DFT results

NaAgS (space group Pnma), at 2 GPa | SevenNet-0 (machine-learned potential) | V/N: 19 A^3/atom
PbGeP2 (space group R3m) | MACE-MPA-0+D3(BJ) (machine-learned potential) | lowest optical-branch frequency at the BZ center (negative for an imaginary mode): -25.38 cm-1
orthorhombic Tl6SiGeF14 (space group #65), at 4.5 GPa | DFT (r2SCAN) | V/N: 15 A^3/atom
tetragonal intermetallic Li2MgBi (space group #123) | DFT (r2SCAN) | mean density of states in a window of roughly ±0.2 eV centred on E_F: 0.210 states/eV per atom | average Fermi velocity: 8.886 10⁵ m/s
orthorhombic Ca2OF2 (space group #65) | DFT (PBEsol) | enthalpy of formation: -3.3 eV atom⁻¹
orthorhombic cadmium mercury zinc sulfide CdHg2Zn2S5 (space group #44) | DFT (PBE) | calculated direct band gap: 0.553 eV
39R-silicon carbide, +1.5% uniaxial strain along [0001] | DFT (PBEsol) | m_h* (harmonic average over directions): 0.715 m0 | strain-induced change in total energy: 3.783 meV per atom | uniaxial stress σ (positive in tension): 7.811 GPa; vs experiment: unstrained SiC (phase not stated): hole mass = 1 m_e (mean value)
cubic intermetallic Zr3Sn (space group #225) | DFT (PBE) (remark: without LO-TO splitting) | maximum zone-center phonon frequency (no LO-TO splitting): 174 cm-1
orthorhombic silver niobate (AgNbO3) (space group #63), -1% uniaxial strain along [001] | HSE06@PBE | calculated direct band gap: 2.888 eV; vs experiment: unstrained AgNbO3 (Pbcm): band gap = 2.8 eV (polycrystal, UV-vis absorption)
monoclinic intermetallic Ag2CuSn (space group #11), +3% biaxial strain in the (001) plane | revPBE | mean density of states in a window of roughly ±0.2 eV centred on E_F: 0.257 states/eV per atom
trigonal magnesium cadmium sulfide MgCdS2 (space group #156) | PET-OMat-S (machine-learned potential) | V/N: 25 A^3/atom
TiO2 (space group Pnma), +0.75% shear strain between [100] and [010] | DFT (r2SCAN) | static relative permittivity: 13; vs experiment: unstrained TiO2 (rutile, P42/mnm): static permittivity = 173 (single crystal, along the principal crystal axis)
MoSSe, two-dimensional (2D) nanosheet | DFT (r2SCAN) | calculated direct band gap: 1.613 eV
cubic barium strontium hafnium oxide BaSrHf2O6 (space group #225), -1% biaxial strain in the (111) plane | PET-MAD-S 1.6 (machine-learned potential) | strain-induced change in total energy: 2.808 meV per atom | half-trace of the in-plane stress tensor (compression negative): -3.193 GPa
monoclinic intermetallic IrCuAl (space group #12), at 4 GPa | DFT (PBE) | mean density of states in a window of roughly ±0.2 eV centred on E_F: 0.523 states/eV per atom
B2 NiAl (space group Pm-3m) | DFT (r2SCAN) | V/N: 12 A^3/atom; vs experiment: volume = 11.96 Å³/atom (diffraction)